Computed values

crystal & space group & system & theory & result & measured \\
\hline
cadmium iodide & P$\bar{3}$m1 & sheet, 2-layer-thick film & HSE03 & calculated smallest direct gap 3.341 eV; direction-averaged hole mass m$_{h}$ (harmonic mean) 0.588 m0 & CdI2 (P63mc): smallest direct gap 3.8 eV (at an unstated temperature, by optical reflectivity, on a single crystal) \\
Hf1 S4 Se4 Sn3 & Cm & sheet, 2-layer-thick film & rVV10 & calculated smallest direct gap 0.542 eV & - \\
Ca2 N3 P1 & Cmce & (001) surface plane, 16.8 Å thick film & HISS & calculated smallest direct gap 3.966 eV & - \\
Pd1 Pt3 S8 & R$\bar{3}$m & - & HSE06+D3 & calculated smallest direct gap 1.385 eV & - \\